Formula  Symmetry  Case  Functional  Result  experiment
Al1 Ba2 O6 Ta1  Fm-3m  started as C2/m  MACE-MPA-0 (machine-learned potential)  Poisson's ratio (Voigt–Reuss–Hill average) 0.256; aggregate compressional wave velocity VP 6.214 km s⁻¹; aggregate shear-wave velocity VS 3.560 km s⁻¹; Debye temperature from elastic constants 500.3 K  -
In1 Lu3 S4  Pm-3m  -  PBE  Poisson's ratio (Voigt–Reuss–Hill average) 0.327; aggregate compressional wave velocity VP 4.027 km s⁻¹; aggregate shear-wave velocity VS 2.041 km s⁻¹; Debye temperature from elastic constants 247.3 K  -
alpha-Sn  -  -  rev-vdW-DF2  Poisson's ratio (Voigt–Reuss–Hill average) 0.256; hardness (Vickers, empirical estimate) 2.932 GPa; aggregate compressional wave velocity VP 3.353 km s⁻¹; aggregate shear-wave velocity VS 1.920 km s⁻¹; Debye temperature from elastic constants 189.9 K  Debye temperature = 210 K (gray, calorimetric, low-temperature limit); Sn (I41/amd): Poisson's ratio = 0.36, longitudinal speed of sound = 3320 m/s (298 K, rolled), transverse speed of sound = 1670 m/s (298 K, rolled); Sn (phase not stated): Knoop hardness = 7.1 kgf/mm² (polycrystal, 100 g load)
ScN  Fm-3m  on the lattice of TiN  LDA  Poisson's ratio (Voigt–Reuss–Hill average) 0.263; aggregate compressional wave velocity VP 12.11 km s⁻¹; aggregate shear-wave velocity VS 6.869 km s⁻¹; Debye temperature from elastic constants 1090 K  unstrained ScN (Fm-3m): Debye temperature = 721 K
Pt3Cd  Pm-3m  -  r2SCAN  Poisson's ratio (Voigt–Reuss–Hill average) 0.374; aggregate compressional wave velocity VP 4.005 km s⁻¹; aggregate shear-wave velocity VS 1.794 km s⁻¹; Debye temperature from elastic constants 238.4 K  -
SrSi2-type BaSi2  -  -  r2SCAN  Poisson's ratio (Voigt–Reuss–Hill average) 0.224; aggregate compressional wave velocity VP 5.087 km s⁻¹; aggregate shear-wave velocity VS 3.034 km s⁻¹; Debye temperature from elastic constants 339.9 K  BaSi2 (Pnma): longitudinal speed of sound = 4.1 km/s (measured sound velocity), Debye temperature = 260 K
Pb3 Y1  Pm-3m  -  vdW-DF-cx  Poisson's ratio (Voigt–Reuss–Hill average) 0.398; aggregate compressional wave velocity VP 2.614 km s⁻¹; aggregate shear-wave velocity VS 1.074 km s⁻¹; Debye temperature from elastic constants 118.7 K  -
cubic VFeSb  -  -  WC  Poisson's ratio (Voigt–Reuss–Hill average) 0.342; aggregate compressional wave velocity VP 5.696 km s⁻¹; aggregate shear-wave velocity VS 2.793 km s⁻¹; Debye temperature from elastic constants 373.0 K  -
rock-salt KCl  -  -  LDA  Poisson's ratio (Voigt–Reuss–Hill average) 0.294; aggregate compressional wave velocity VP 4.284 km s⁻¹; aggregate shear-wave velocity VS 2.316 km s⁻¹; Debye temperature from elastic constants 252.6 K  Poisson's ratio = 0.274 (300 K, isotropic average from elastic constants), longitudinal speed of sound = 3.92 km/s (298 K), transverse speed of sound = 2.178 km/s (NaCl structure, polycrystal, derived from elastic constants and density, VRH average), Debye temperature = 235 K (calorimetric, limit T to 0 K)
CsCl-type CsI  Pm-3m  -  PBEsol  Poisson's ratio (Voigt–Reuss–Hill average) 0.244; aggregate compressional wave velocity VP 2.229 km s⁻¹; aggregate shear-wave velocity VS 1.297 km s⁻¹; Debye temperature from elastic constants 119.9 K  Poisson's ratio = 0.26 (CsCl type), longitudinal speed of sound = 2.225 km/s (CsCl type, 286 K, Hill average of single-crystal elastic constants, ultrasonic pulse), transverse speed of sound = 1.276 km/s (CsCl type, 286 K, Hill average from single-crystal constants, ultrasonic pulse), Debye temperature = 127 K
NaCl-type LiH  -  -  PBE  Poisson's ratio (Voigt–Reuss–Hill average) 0.074; aggregate compressional wave velocity VP 10.89 km s⁻¹; aggregate shear-wave velocity VS 7.386 km s⁻¹; Debye temperature from elastic constants 1194 K  Poisson's ratio = 0.106 (isotropic average of measured elastic constants), longitudinal speed of sound = 10.67 km/s (polycrystal, 298 K, 6Li isotope, ultrasound), transverse speed of sound = 6.75 km/s (polycrystal, 298 K, 7Li isotope, ultrasound), Debye temperature = 1083 K (300 K, from elastic constants, from ultrasonic elastic constants)
Bi1 Ca6 N2 Si1  Fm-3m  -  LDA  Poisson's ratio (Voigt–Reuss–Hill average) 0.202; aggregate compressional wave velocity VP 5.814 km s⁻¹; aggregate shear-wave velocity VS 3.553 km s⁻¹; Debye temperature from elastic constants 421.8 K  -